iron gallium aluminum silicide Fe3GaAlSi3 (P-1, triclinic), temperature: 300 | Boltzmann equation in PET-MAD, on a structure that the potential relaxed and DFT didn't | average phonon thermal conductivity at 300 K from Boltzmann transport with an ML potential: 8.84 W/m·K | lattice thermal conductivity along the most conductive direction at 300 K from the Boltzmann transport equation with a machine-learned potential: 9.79 W/m·K | LTC in the most thermally resistive direction at 300 K from the phonon Boltzmann equation with MLIP force constants: 7.93 W/m·K | κL,max/κL,min at 300 K (MLIP, BTE): 1.24 | κL,avg (300 K, isotopically pure, BTE, MLIP): 8.93 W/m·K | mean ratio of phonon linewidth to phonon frequency at 300 K from the Boltzmann equation with MLIP force constants: 0.90 %
SnAuNi2Sc3Sb2 (P3m1, trigonal), (0001) surface, spin polarisation off | r2SCAN (remark: may be polar) | specific surface energy: 1.39 J/m2
SnGeO4 (I41/a, tetragonal), (001) surface | r2SCAN | specific surface energy: 0.82 J/m2
AlSbTe3 (R3m, rhombohedral) | HSE06+D3 | average volume per atom: 30.9 Å3/atom
FeAl2V3O12 (C2/m) | r2SCAN+U, with HSE06's ε∞ | highest Γ-point phonon frequency including LO–TO splitting: 1069 cm-1 | Δn(0): 3.40
rock-salt RbH (Fm-3m, cubic) | r2SCAN | theoretical Kane energy at the minimum direct band gap: 2.21 eV
barium strontium bismuth fluoride Ba6SrBi3F8 (Pbam, orthorhombic), (100) surface | r2SCAN+rVV10 | specific surface energy: 0.68 J/m2
Sn4BiPTe4 (R3m, rhombohedral) | HSE06 | theoretical energy band gap: 0.00 eV
tetragonal perovskite TiSnO3 (P4mm) | r2SCAN, at 0 K, by one route | Psp: 148.5 μC cm⁻²
AlInZn4MgO8 (Pm, monoclinic) | r2SCAN | bulk modulus K: 160 GPa
lead hafnium tin oxide Pb2HfSnO6 (R3, rhombohedral) | r2SCAN+rVV10 with the gap of HSE06, with independent particles | extinction coefficient k of the film at 193 nm: 1.21 | Re(ñ) of the film at 193 nm: 2.37
Ni4GeSi7 (P-43m, cubic) | r2SCAN | root mean square Fermi velocity: 6.30 10⁵ m/s | ωp (E ∥ a): 4.75 eV | b-axis plasma energy ħω_p: 4.75 eV | plasma energy along the c direction: 4.75 eV
potassium copper antimonide KCu4Sb2 (R-3m, rhombohedral), (0001) surface | r2SCAN+rVV10 | specific surface energy: 0.51 J/m2
cadmium scandium indium oxide CdSc4InO8 (F-43m, cubic) | r2SCAN | bulk modulus K: 148 GPa
As2S (Cmcm, orthorhombic) | r2SCAN+rVV10 | average volume per atom: 25.5 Å3/atom
InAl3Bi4 intermetallic (I-42m, tetragonal) | r2SCAN | elastic shear modulus: 23 GPa | Young's modulus: 59 GPa
calcium gallium nitride Ca6GaN5 (P63/mcm, hexagonal), temperature: 300 | Boltzmann equation in PET-MAD, on a structure that the potential relaxed and DFT didn't | relative coherence contribution to the lattice thermal conductivity at 300 K (BTE, machine-learned potential): 16.98 % | MLIP-BTE ratio of four-phonon to total scattering for heat-conducting modes at T = 300 K: 16.3 % | MLIP-BTE mean free path Λ50 at 50% thermal conductivity accumulation at 300 K: 9.1 nm | lattice contribution to the a-axis thermal conductivity at 300 K (MLFF + BTE): 3.32 W/m·K | κ_lat along the b axis at 300 K from the phonon Boltzmann equation with a machine-learned potential: 3.32 W/m·K | c-axis phonon thermal conductivity κph at T = 300 K (Boltzmann transport equation, MLFF): 3.47 W/m·K
GaCdAsS (Pmm2, orthorhombic) | TASK | theoretical Eg^dir − Eg (TASK): 0.00 eV
CaCd2 intermetallic (P63/mmc, hexagonal) | r2SCAN | mass density: 5.89 g/cm^3 | energy relative to the most stable decomposition products: -43 meV per atom | cohesion energy: 1.78 eV atom⁻¹ | total density of states (TDOS) at EF: 0.42 per eV per atom
titanium ruthenium oxide TiRu2O6 (P21/c, monoclinic) | r2SCAN | bulk modulus K: 253 GPa
rhodium thorium oxide Rh2Th2O7 (Fd-3m, cubic) | HSE06 | average volume per atom: 12.8 Å3/atom
CsCl-type WTa | r2SCAN | bulk modulus K: 257 GPa
L10 HgZr | PBEsol | average volume per atom: 20.5 Å3/atom [expt.: volume 20.65 Å³/atom (diffraction)]
zinc-blende MgSe (F-43m) | HSE06 | theoretical direct band gap: 3.62 eV [expt.: band gap 4.0 eV (zincblende)]